## ferropseudobrookite (FeTi2O5), temperature: 300
HSE06 results
4ph share of the total scattering rate of heat-carrying phonons at 300 K (HSE06 phonon BTE): 8.7 %
Λ at κ_cum/κL = 0.5 (HSE06 phonon BTE, 300 K): 50.7 nm

## Y4ZnTe3 (Cmmm, #65), (201) surface plane
r2SCAN+rVV10 results
electron work function: 3.32 eV

## CuPt-ordered Ga0.5Al0.5As (R3m, #160)
AMSET without the carriers' screening of phonons (r2SCAN's bands fitted to HSE06's, with spin-orbit coupling) results
ratio of POP to total scattering rate for holes in the pristine crystal at T = 600 K: 88 %
AMSET p-type PF_best/PF_worst at 600 K and the optimal doping for the best axis: 1.1
(S²σ)_max for hole doping along the highest-PF axis (AMSET, T = 600 K): 32.1 μW/(cm K²)
AMSET electrical conductivity at 600 K for a hole concentration of 10¹⁹ cm⁻³: 93 S/cm
AMSET carrier mobility at a p-type doping level of 10¹⁹ cm⁻³ and T = 600 K: 58 cm² V⁻¹ s⁻¹

## Th3Si2 (P4/mbm, #127), (211) surface plane
r2SCAN results
surface energy γ: 1.36 J/m2

## Ga2Te5 (I4/m)
r2SCAN+rVV10 results
formation energy from the elements: -0.29 eV/atom

## YRuGa2 (Pnma)
PBEsol results
magnetic moment: 0.00 μ_B/atom

## Co3Al2Si (P-3m1, #164)
r2SCAN results
maximum local magnetic moment: 0.65 Bohr magnetons
saturation magnetisation μ_0M_s: 0.26 T
absolute spin polarisation at the Fermi level: 55 %
energy of the lowest non-ferromagnetic order relative to the ferromagnetic state: 9 meV per magnetic atom

## Sc3MoN4 (P2/c)
r2SCAN results
ρ_calc: 5.46 g/cc
signed distance to the hull of all other phases (positive above): -7 meV atom⁻¹
cohesive energy (E_coh): 6.39 eV/atom

## Zn2SiO4 (Pnma)
HSE06 results
cell volume per atom: 10.6 Å³/atom
expt.: Zn2SiO4 (R-3): volume = 12.46 Å³/atom (diffraction)

## Hg2Zn2TeSe3 (C2)
strained cells' stresses (r2SCAN+rVV10) results
longitudinal modulus used as AMSET input: 82 GPa

## LiCl (P63mc)
r2SCAN results
ρ_calc: 1.72 g/cc
signed distance to the hull of all other phases (positive above): -2016 meV atom⁻¹
cohesive energy (E_coh): 3.51 eV/atom
expt.: LiCl (Fm-3m): cohesive energy = 165.2 kcal/mol; LiCl (rock salt, Fm-3m): density = 2.068 g/cm³ (295 K, X-ray density)

## Mg2MoO4 (P4122, #91)
r2SCAN+U results
shear modulus: 66 GPa
elastic modulus (E): 172 GPa

## CuCrTe2 (R3m), temperature: 300, mass of: Te, mass: 79.0
Boltzmann equation in the hybrid HSE06, with Te's mass set to 79 results
remark: without scattering by electrons or spins, k-mesh untested; metallic, and in good metals electrons carry most of the heat; the lattice part leaves out scattering by electrons, so may be too high
κph,b (300 K, HSE06 BTE, modified mass for one atomic species): 3.82 W/(m K)
HSE06 phonon thermal conductivity in the c direction at 300 K from the Boltzmann transport equation with the mass of one atomic species changed: 2.80 W/(m K)

## Ag2SnTeS2 (Imm2, #44), (011) surface plane
r2SCAN results
surface energy γ: 0.22 J/m2

## Ti2AlSi3 (Amm2), (001) surface
r2SCAN results
surface energy γ: 1.64 J/m2

## NbRh8 (I4/mmm, #139)
r2SCAN+rVV10 results
shear modulus: 156 GPa
elastic modulus (E): 395 GPa

## Ba3V4O13 (C2/c, #15)
PBEsol results
computed smallest direct band-gap energy Eg,dir: 3.06 eV
computed band gap with SOC: 3.01 eV

## Cu2ZnSnTe3Se (Cm)
r2SCAN results
shear modulus: 25 GPa
elastic modulus (E): 64 GPa

## AgNbS2 (P63/mmc, #194)
r2SCAN+rVV10 results
computed electronic band gap: 0.00 eV

## 1T''-NbTe2
r2SCAN+rVV10 results
ρ_calc: 7.23 g/cc
signed distance to the hull of all other phases (positive above): -52 meV atom⁻¹
cohesive energy (E_coh): 4.47 eV/atom
density of states at the Fermi level: 0.37 per eV per atom
expt.: density = 7.6 g/cm³

## NaCaIn4 (P-6m2, #187)
r2SCAN results
room-temperature resistivity: 28.6 micro-ohm cm

## KAsO3 (P-1, #2)
r2SCAN results
Debye-averaged speed of sound: 2.00 km/s
maximum sound velocity over all directions: 4.29 km/s
min. single-crystal sound speed (all directions): 1.03 km/s
polycrystalline specific acoustic impedance ρv_L: 10.6 MRayl
minimum lattice thermal conductivity at 300 K (Cahill model): 0.56 W/(m K)

## YPdZn (Pnma, #62)
r2SCAN results
mean imaginary relative permittivity ε″ due to interband transitions in the 800–2500 nm range: 41.3
mean absorption cross section per unit volume of a small sphere in water at wavelengths from 700 to 1350 nm: 4.7 μm² per μm³
mean absorption cross section per unit volume of a small sphere in water at wavelengths from 400 to 700 nm: 22.9 μm² per μm³

## ZrFe3Ge2 (P63/mmc, #194), (0001) surface plane
r2SCAN results
electron work function: 2.63 eV